## Pd₈Zr₉N₆ (R32, rhombohedral)
DFT-r2SCAN results
remark: the magnetic order is undecided
largest site-resolved magnetic moment: 0.17 Bohr magnetons
saturation magnetization: 0.00 T
absolute DOS spin polarization at EF: 0.00 %
energy of the lowest non-ferromagnetic order relative to the ferromagnetic state: -3 meV per magnetic atom

## Gd8Si4O19 (P21)
DFT-r2SCAN results
remark: the magnetic order is undecided
largest site-resolved magnetic moment: 6.87 Bohr magnetons
saturation magnetization: 0.00 T
energy of the lowest non-ferromagnetic order relative to the ferromagnetic state: -2 meV per magnetic atom

## trimanganese silicide (I4mm, tetragonal)
DFT-r2SCAN results
largest site-resolved magnetic moment: 3.16 Bohr magnetons
saturation magnetization: 0.00 T
absolute DOS spin polarization at EF: 0.00 %
expt.: Mn3Si (DO3, Fm-3m): ordered moment = 1.72 μB (for Mn, B site)

## Ti9O17 (P-1)
DFT-r2SCAN results
remark: the magnetic order is undecided
largest site-resolved magnetic moment: 0.29 Bohr magnetons
saturation magnetization: 0.04 T
absolute DOS spin polarization at EF: 83 %
energy of the lowest non-ferromagnetic order relative to the ferromagnetic state: -2 meV per magnetic atom

## MnCaSiH (P4/nmm, tetragonal)
DFT-r2SCAN results
remark: the magnetic order is undecided
largest site-resolved magnetic moment: 2.57 Bohr magnetons
saturation magnetization: 0.00 T
absolute DOS spin polarization at EF: 0.00 %
energy of the lowest non-ferromagnetic order relative to the ferromagnetic state: -1.7 meV per magnetic atom

## MnAuTe4 (P21/c)
DFT-r2SCAN results
largest site-resolved magnetic moment: 4.19 Bohr magnetons
saturation magnetization: 0.00 T
absolute DOS spin polarization at EF: 0.00 %
energy of the lowest non-ferromagnetic order relative to the ferromagnetic state: -20 meV per magnetic atom

## GeV₂O₅ (Cmcm, orthorhombic)
DFT-r2SCAN results
largest site-resolved magnetic moment: 1.43 Bohr magnetons
saturation magnetization: 0.00 T
energy of the lowest non-ferromagnetic order relative to the ferromagnetic state: -48 meV per magnetic atom

## RhCo₂W (Cmcm, orthorhombic)
DFT-r2SCAN results
largest site-resolved magnetic moment: 1.32 Bohr magnetons
saturation magnetization: 0.00 T
absolute DOS spin polarization at EF: 0.00 %
energy of the lowest non-ferromagnetic order relative to the ferromagnetic state: -21 meV per magnetic atom

## BiSr₂Li₃ (R3̄m, rhombohedral)
r²SCAN+rVV10 results
largest site-resolved magnetic moment: 0.11 Bohr magnetons
saturation magnetization: 0.00 T
absolute DOS spin polarization at EF: 0.00 %
energy of the lowest non-ferromagnetic order relative to the ferromagnetic state: -33 meV per magnetic atom

## MnNbSi (P6̄2m, hexagonal)
DFT-r2SCAN results
largest site-resolved magnetic moment: 2.82 Bohr magnetons
saturation magnetization: 0.00 T
absolute DOS spin polarization at EF: 0.00 %
energy of the lowest non-ferromagnetic order relative to the ferromagnetic state: -80 meV per magnetic atom

## MnCoNiGe (P4/nmm)
DFT-r2SCAN results
largest site-resolved magnetic moment: 3.49 Bohr magnetons
saturation magnetization: 1.28 T
absolute DOS spin polarization at EF: 22 %
energy of the lowest non-ferromagnetic order relative to the ferromagnetic state: 59 meV per magnetic atom
expt.: MnCoNiGe (alloy, Fm-3m): saturation moment per atom = 1.025 μB (5 K, magnetisation isotherm to 50 kOe)

## Ni₃Mg₂O₆ (C2/m, monoclinic)
DFT-r2SCAN results
remark: the magnetic order is undecided
largest site-resolved magnetic moment: 1.60 Bohr magnetons
saturation magnetization: 0.00 T
energy of the lowest non-ferromagnetic order relative to the ferromagnetic state: -1 meV per magnetic atom

## V₄Ta₄CrSr₇O₂₄ (P2/c, monoclinic)
r²SCAN+U results
remark: the magnetic order is undecided
largest site-resolved magnetic moment: 3.25 Bohr magnetons
saturation magnetization: 0.05 T
energy of the lowest non-ferromagnetic order relative to the ferromagnetic state: -4 meV per magnetic atom

## Ni₂₂Ge₇S₄ (Amm2, orthorhombic)
r²SCAN+rVV10 results
remark: the magnetic order is undecided
largest site-resolved magnetic moment: 0.26 Bohr magnetons
saturation magnetization: 0.01 T
absolute DOS spin polarization at EF: 12 %
energy of the lowest non-ferromagnetic order relative to the ferromagnetic state: 0.0 meV per magnetic atom

## FeBa₂S₄ (Pnma, orthorhombic)
HSE06+D3 results
largest site-resolved magnetic moment: 3.48 Bohr magnetons
saturation magnetization: 0.00 T
energy of the lowest non-ferromagnetic order relative to the ferromagnetic state: -13 meV per magnetic atom

## Tc₄Mo₁₈Nb₃S₄₇ (P31m, trigonal)
r²SCAN+rVV10 results
remark: the magnetic order is undecided
largest site-resolved magnetic moment: 2.88 Bohr magnetons
saturation magnetization: 0.03 T
energy of the lowest non-ferromagnetic order relative to the ferromagnetic state: 0.0 meV per magnetic atom

## PtCuO₂ (Pmna, orthorhombic)
DFT-r2SCAN results
largest site-resolved magnetic moment: 0.58 Bohr magnetons
saturation magnetization: 0.00 T
energy of the lowest non-ferromagnetic order relative to the ferromagnetic state: -33 meV per magnetic atom

## Mn₂Hf (P6₃/mmc, hexagonal)
DFT-r2SCAN results
largest site-resolved magnetic moment: 3.19 Bohr magnetons
saturation magnetization: 0.00 T
absolute DOS spin polarization at EF: 0.00 %

## U₄MnN₈ (P1̄, triclinic)
DFT-r2SCAN results
largest site-resolved magnetic moment: 3.31 Bohr magnetons
saturation magnetization: 0.46 T
absolute DOS spin polarization at EF: 100 %

## Hf₅U₄P₁₀ (C2/m, monoclinic)
DFT-r2SCAN results
largest site-resolved magnetic moment: 2.07 Bohr magnetons
saturation magnetization: 0.00 T
absolute DOS spin polarization at EF: 0.00 %
energy of the lowest non-ferromagnetic order relative to the ferromagnetic state: -6 meV per magnetic atom

## AgIrO3 (Pmma)
DFT-r2SCAN results
remark: the magnetic order is undecided
largest site-resolved magnetic moment: 0.11 Bohr magnetons
absolute DOS spin polarization at EF: 10 %
energy of the lowest non-ferromagnetic order relative to the ferromagnetic state: 1 meV per magnetic atom

## Al₂Mg₂₁Ba₆ (I4/mmm, tetragonal)
DFT-r2SCAN results
remark: the magnetic order is undecided
largest site-resolved magnetic moment: 0.03 Bohr magnetons
saturation magnetization: 0.01 T
absolute DOS spin polarization at EF: 1 %

## MoWCu₂O₈ (P1̄, triclinic)
DFT-PBEsol results
largest site-resolved magnetic moment: 0.52 Bohr magnetons
saturation magnetization: 0.00 T
energy of the lowest non-ferromagnetic order relative to the ferromagnetic state: -61 meV per magnetic atom

## AgMgGe22O46 (P2/m)
r²SCANh results
remark: the magnetic order is undecided
largest site-resolved magnetic moment: 0.52 Bohr magnetons
saturation magnetization: 0.02 T